{"compound": "alpha-titanium", "method": "DFT-LDA", "remark": "without LO-TO splitting", "ω_max(Γ) [cm-1]": 219}
{"compound": "tetragonal CdPbSe2", "space_group": "P-4m2", "method": "PET-OMAD-S (machine-learned potential)", "remark": "without LO-TO splitting", "ω_max(Γ) [cm-1]": 161}
{"compound": "rhombohedral As2BGa", "space_group": "R3m", "method": "DFT (PBEsol)", "remark": "without LO-TO splitting", "ω_max(Γ) [cm-1]": 640}
{"compound": "cubic cuprous oxide (Cu2O)", "space_group": "Pn-3m", "system": "(001)-plane biaxial strain: +1%", "method": "DFT (PBEsol)", "remark": "without LO-TO splitting", "ω_max(Γ) [cm-1]": 655, "expt.": "unstrained Cu2O (cuprite, Pn-3m): highest zone-centre phonon 605 cm⁻¹ (single crystal, infrared reflectance with Kramers-Kronig transformation)"}
{"compound": "tetragonal B3N2P", "space_group": "I-4m2", "method": "GFN1-xTB (tight binding)", "remark": "without LO-TO splitting", "ω_max(Γ) [cm-1]": 989}
{"compound": "MgO", "space_group": "Fm-3m", "method": "DFT (PBEsol)", "remark": "without LO-TO splitting", "ω_max(Γ) [cm-1]": 386, "expt.": "highest zone-centre phonon 396.5 cm⁻¹ (rocksalt, single crystal, 295 K, infrared reflectance)"}
{"compound": "tetragonal Al4AsP3", "space_group": "P-4m2", "method": "GFN1-xTB (tight binding)", "remark": "without LO-TO splitting", "ω_max(Γ) [cm-1]": 420}
{"compound": "tetragonal Cd3STe2", "space_group": "I-4m2", "method": "PET-OMAD-S (machine-learned potential)", "remark": "without LO-TO splitting", "ω_max(Γ) [cm-1]": 234}
{"compound": "hexagonal MgO2Zn", "space_group": "P-6m2", "method": "PET-OMat-S (machine-learned potential)", "remark": "without LO-TO splitting", "ω_max(Γ) [cm-1]": 487}
{"compound": "rhombohedral BrKO3", "space_group": "R3m", "system": "at 3 gigapascals", "method": "DFT (PBEsol)", "remark": "without LO-TO splitting", "ω_max(Γ) [cm-1]": 765}
{"compound": "MgZnSe2", "space_group": "P-4m2", "method": "DFT (PBEsol)", "remark": "without LO-TO splitting", "ω_max(Γ) [cm-1]": 303}
{"compound": "rock-salt AgCl", "space_group": "Fm-3m", "system": "at 6 GPa", "method": "PET-OMAD-S (machine-learned potential)", "remark": "without LO-TO splitting", "ω_max(Γ) [cm-1]": 156, "expt.": "AgCl (Fm-3m) at ambient pressure: highest zone-centre phonon 105 cm⁻¹ (290 K, far-infrared reflection)"}